First-principles data

formula; symmetry; system; functional; remark; average volume per atom [Å³/atom]; experiment
NbCo₂B₄; Immm, #71; -; optB88-vdW; -; 8.5; -
InAl₄P₄Sb; R3m, #160; -1.5% uniaxial strain along [11-20]; r²SCAN; -; 23.0; -
PdCuGa₂; Fm3̄m, #225; -; SevenNet-0 (machine-learned potential); -; 14.5; -
CaNa₂SiSTe₃; Cm, #8; -; AM05; -; 28.1; -
V5Pd; Cmmm; -1.5% uniaxial strain along [001]; PBEsol; -; 13.1; -
KNaAg₂Te₂; P3̄m1, #164; -; PBEsol; -; 27.7; -
ZnPtAs; F4̄3m, #216; -; HSE06; -; 17.7; -
Li2MgZnN2; R3m; -; r²SCAN; -; 9.9; -
Cd₃Se₂Te; P3m1, #156; -; r²SCAN; -; 30.9; -
CdZn₃GeO₆; R3m, #160; -; HSE06; -; 11.9; -
CsPdO₆Br; P312, #149; -; PBEsol; -; 16.3; -
BeCd3Te2Se2; Cmm2; -; PBEsol+D3(BJ); -; 26.8; -
B₂NP; R3m, #160; +0.75% biaxial strain in the (0001) plane; r²SCAN; -; 8.9; -
Gd₃RhZn₂; P4/mmm, #123; -; HSE06; -; 22.7; -
CuSi₂; Fm3̄m, #225; -; AM05; -; 14.5; -
Zr₂AlN; R3̄m, #166; -; HSE06; -; 16.3; -
V₃Mo₂; R3̄m, #166; -2.25% uniaxial strain along [0001]; HSE06; -; 13.8; -
Ca₃Bi₂; P3̄m1, #164; -; HISS; doubtful: it relaxed to a cell whose proportions differ from the given one's by over 8%; 36.0; -
Ge₂Sb₂O; Cmc2₁, #36; -; PBEsol; -; 23.6; -
ZnIn₂Se₄; R3m, #160; -; vdW-DF-cx; -; 26.3; ZnIn2Se4 (I-4): volume 26.60 Å³/atom (diffraction)
In2AlGaAs2Sb2; Pm; +3% biaxial strain in the (001) plane; PET-OMAD-S (machine-learned potential); -; 29.5; -
orthorhombic LaTaO₄; -; -; SevenNet-0 (machine-learned potential); -; 14.1; volume 13.70 Å³/atom (diffraction)
TaNbN₂; Fmmm, #69; -; r²SCAN+SOC; -; 12.7; -
BaLaCuO₄; I4mm, #107; -; r²SCAN+D4; -; 13.9; -
InSn₂; C2/m, #12; -; PBEsol; -; 26.3; -
MnRu2As; Fm-3m; -; LDA; -; 13.0; -
YCo₄Ga; F4̄3m, #216; -; PBEsol; -; 13.2; -
MoNb; Fd3̄m, #227; -; LDA; -; 16.0; -
SrCaI₃Br; C2/m, #12; -; HSE06+D3; -; 43.0; -
PbZn₄SSe₄; I4̄m2, #119; -; r²SCAN; -; 24.7; -
AlNbO₄; I4̄m2, #119; started as Imm2; r²SCAN; -; 11.4; -
Al₅AsSb₄; R3m, #160; -; AM05; -; 28.2; -